Simulation summary

## francium copper manganese chloride Fr2CuMnCl6 [#139]
r2SCAN+U+rVV10 results
on-site magnetic moment m_Cu: -0.50 Bohr magnetons
on-site magnetic moment m_Mn: 4.30 Bohr magnetons

## Pd3CuZn2 intermetallic [#65]
DFT (r2SCAN) results
palladium 4d occupation number per atom: 9.6
palladium 4d band centre (filled states only, Fermi level at zero): -3.30 eV
copper 3d occupation number per atom: 9.8
copper 3d band centre (filled states only, Fermi level at zero): -2.40 eV
zinc 3d occupation number per atom: 10
zinc 3d band centre (filled states only, Fermi level at zero): -7.49 eV

## barium lanthanum niobium oxide Ba3LaNb3O12 [#160]
hybrid DFT (HSE06) results
theoretical E_gap: 4.24 eV
experiment: Ba3LaNb3O12 (R-3): band gap 4.07 eV (powder, diffuse reflectance onset)

## NaRa2IrO6 [Fm-3m]
DFT (r2SCAN) results
E_f: -1.94 eV/atom

## Ta2V3Mn intermetallic [#166]
DFT (r2SCAN) results
ε″ (interband, 0.5 eV): 22
ε″ (interband, 0.75 eV): 27
ε″ (interband, 1 eV): 34
ε″ (interband, 1.25 eV): 36
ε″ (interband, 1.5 eV): 43
ε″ (interband, 2 eV): 43

## yttrium nickel sulfide Y5NiS4 [#12]
DFT (r2SCAN) results
Bader volume averaged over Y sites: 15.5 Å^3
Bader volume averaged over Ni sites: 28.5 Å^3
Bader volume averaged over S sites: 27.2 Å^3

## Zr2Co2Ir intermetallic [#71]
DFT (r2SCAN) results
orbital-resolved DOS at EF for Zr 4d (eV⁻¹ per Zr atom): 0.79
orbital-resolved DOS at EF for Co 3d (eV⁻¹ per Co atom): 0.59
orbital-resolved DOS at EF for Ir 5d (eV⁻¹ per Ir atom): 0.46

## CoPdSn4 intermetallic [#123], 119Sn Mössbauer resonance
DFT (r2SCAN) results
Sn IS vs. CaSnO3 or SnO2: 1.93 mm/s
quadrupole splitting ΔEQ of Sn: 0.59 mm/s
electric field gradient (EFG) Vzz at tin nuclei: -6.24 ×10²¹ V/m²
(Vxx − Vyy)/Vzz at the Sn site: 0.96